Simulation summary

Within TPSSh, In<sub>2</sub>AgCuSe<sub>2</sub>Te<sub>2</sub> (space group #1) ([010]–[100] shear strain: +0.75%) is found to have a calculated energy gap of 0.62 eV.

When MoSSe (P3m1) is measured, the optical gap is 1.68 eV (film, 1 layer, photoluminescence). Within HSE06+D3(BJ), 3R-MoSSe (space group #160) is found to have a calculated energy gap of 1.35 eV.

SnAuSb (space group #156) (P = 3 GPa) was studied in DFT-HSE06, where its calculated energy gap equals 0.00 eV.

Al<sub>5</sub>PAsSb<sub>3</sub> (space group #160) was studied in DFT-PBEsol, where its calculated energy gap equals 0.33 eV.